First-principles data

Calculations on Mg13BeSn13SiP28 (C2) with r2SCANh yield a formation energy from the elements of -0.41 eV per atom. Calculations on Sr2ZrSnO6 (P21/c) with r2SCAN yield a formation energy from the elements of -3.05 eV per atom. Calculations on Y2Pd5Si2 (P4/mmm) with r2SCAN yield a formation energy from the elements of -0.90 eV per atom. Calculations on V2WS4 (P-1) with r2SCAN yield a formation energy from the elements of -1.07 eV per atom. Calculations on beta-PbO (Pbcm) with vdW-DF3-opt2 yield a formation energy from the elements of -1.21 eV per atom. Experiment gives PbO (Pbcm) a formation enthalpy of -217.3 kJ/mol (massicot, 298 K). Calculations on PtPb (P63/mmc) with r2SCAN yield a formation energy from the elements of -0.31 eV per atom. Experiment gives it a formation enthalpy of -69.39 kJ/mol (high-temperature direct synthesis calorimetry). With r2SCAN+rVV10, we obtain for BeGa2GeAs4 (I-42m) a formation energy from the elements of -0.33 eV per atom. Calculations on Zr6TlB10Bi (P3m1) with r2SCAN+rVV10 yield a formation energy from the elements of -0.91 eV per atom. With r2SCAN, we obtain for TiRh3Ga2 (P-3m1) a formation energy from the elements of -0.85 eV per atom. Calculations on Tl(IO3)(SeO4) (P-1) with r2SCAN+rVV10 yield a formation energy from the elements of -0.58 eV per atom. Calculations on ThZnSbN (P4/nmm) with r2SCAN+rVV10 yield a formation energy from the elements of -1.20 eV per atom. With HSE06, we obtain for Lu2Y2Zr3N8 (P41212) a formation energy from the elements of -1.74 eV per atom. Calculations on Ag3Be6O6(BO3) (P-62m) with HSE06 yield a formation energy from the elements of -2.01 eV per atom. Calculations on L12 Co3Pt with r2SCAN yield a formation energy from the elements of -0.08 eV per atom. Calculations on RuCu (Fd-3m) with r2SCAN yield a formation energy from the elements of 0.26 eV per atom. Calculations on LuHf2Pt3Sn2Bi (P-4m2) with r2SCAN yield a formation energy from the elements of -1.08 eV per atom. Calculations on NaGaSnP2 (R3m) with r2SCAN+rVV10 yield a formation energy from the elements of -0.40 eV per atom. Calculations on KCu6O8 (Pmmm) with r2SCAN yield a formation energy from the elements of -0.81 eV per atom. With r2SCAN, we obtain for K6Sn2SiS9 (Pnma) a formation energy from the elements of -1.12 eV per atom. Calculations on YScO3 (Pnma) with r2SCAN yield a formation energy from the elements of -3.86 eV per atom. With HSE06, we obtain for Ba3Te2O9 (R-3c) a formation energy from the elements of -1.97 eV per atom. With HSE06, we obtain for Gd2UO6 (P-3m1) a formation energy from the elements of -3.54 eV per atom. Calculations on ordered MgTe0.875S0.125 (P-43m) with r2SCAN+rVV10 yield a formation energy from the elements of -1.09 eV per atom. Calculations on scandium digermanide (ScGe2) (Cmcm) with r2SCAN yield a formation energy from the elements of -0.57 eV per atom. With r2SCAN, we obtain for BaAl3Si (P4/nmm) a formation energy from the elements of -0.28 eV per atom. With r2SCAN+rVV10, we obtain for Cs3SiB11H2 (C2/m) a formation energy from the elements of -0.15 eV per atom. Calculations on Na2SrAl2SiO4(PO4)2 (I41/acd) with r2SCAN yield a formation energy from the elements of -2.85 eV per atom. With r2SCAN, we obtain for lutetium oxyhydroxide (LuO(OH)) (Pnma) a formation energy from the elements of -2.77 eV per atom. With r2SCAN, we obtain for Hf6C2N5 (C2/m) a formation energy from the elements of -1.46 eV per atom. With r2SCAN+U, we obtain for Ca2Mn2O5 (Pbam) a formation energy from the elements of -2.62 eV per atom. Calculations on Cs4PdTe2Br2 (Cmmm) with r2SCAN+rVV10 yield a formation energy from the elements of -1.43 eV per atom. With r2SCAN+rVV10, we obtain for Cs3ScBr6 (R-3c) a formation energy from the elements of -2.05 eV per atom.